First-principles data

Q: What does PBE+D4 give for β-GaSe (space group P6₃/mmc, no. 194)?
A: The cell volume per atom is 24.2 Å³/atom.
When GaSe (P63/mmc) is measured, the volume is 24.13 Å³/atom (diffraction).

Q: What does PET-MAD-S 1.6 (machine-learned potential) give for Sr₃Nb₂O₈ (space group R3̄m, no. 166)?
A: The cell volume per atom is 15.6 Å³/atom.

Q: What does r2SCAN+D3(BJ) give for ordered PtS₀.₇₅Se₁.₂₅ (space group P3m1, no. 156) (P3m1 order with 12% unlike pairs)?
A: The cell volume per atom is 20.2 Å³/atom.

Q: What does PBE give for Ti₂P₄S (space group P6̄m2, no. 187)?
A: The cell volume per atom is 21.9 Å³/atom.

Q: What does PBEsol give for CuGaS₂ (space group P4/mmm, no. 123)?
A: The cell volume per atom is 15.4 Å³/atom.
As measured, CuGaS2 (I-42d) has a volume of 18.75 Å³/atom (diffraction).

Task: estimate the PBE+U result for Cs₃MgNi₂F₉ (space group P6₃/mmc, no. 194).
Answer: cell volume per atom 15.9 Å³/atom

Q: What does PBE give for YAg3B (space group Pm-3m)?
A: The cell volume per atom is 18.1 Å³/atom.

Task: estimate the PBE result for Pt₂Ge (space group P6₃/mmc, no. 194).
Answer: cell volume per atom 16.0 Å³/atom